Calculated properties

| Compound | Symmetry | Case | Theory | Result | measured |
|---|---|---|---|---|---|
| orthorhombic NbMoRuCo | Pmmm, #47 | (001) in-plane biaxial strain of -1.2% | DFT-PBE | maximum distance from Co to its first-shell neighbors 2.793 Å; strain perpendicular to the (001) plane 1.677 % | - |
| ZrTiO4 | C2/m | - | DFT-PBE | hole effective mass (harmonic mean over directions) 2.673 m0 | - |
| FeSi-type RuSi | P213 | +0.75% biaxial strain in the (110) plane | MACE-MPA-0 (machine-learned potential) | average volume per atom 13.3 A^3/atom | - |
| Mo3WSe8 | Pmm2 | +1.5% biaxial strain in the (010) plane | GFN1-xTB (tight binding) | conduction-band effective mass 1.00 m0 | - |
| trigonal Al₂AsP | P3m1, #156 | - | GLLB-SC | theoretical band gap Eg 2.96 eV | - |
| cubic SrHfMoO₆ | F4̄3m, #216 | - | GW (G₀W₀@PBE) | theoretical minimum direct band gap 2.250 eV | - |
| rhombohedral CuCrS₂ | R3̄m, #166 | under uniaxial strain of -3% in the [0001] direction | DFT-PBEsol | hole effective mass (harmonic mean over directions) 0.518 m0; largest atomic spin magnetic moment 2.827 μ_B; strain energy 11.60 meV atom⁻¹; uniaxial stress σ (positive in tension) -6.887 GPa | unstrained CuCrS2 (R3m): ordered moment 2.37 μB (for Cr, by neutron diffraction) |
| rhombohedral MnZrO₃ | R3c, #161 | (0001) in-plane biaxial strain of -2% | DFT-PBE | largest atomic spin magnetic moment 4.305 μ_B; strain energy 8.954 meV atom⁻¹; half-trace of the in-plane stress tensor (compression negative) -5.550 GPa | - |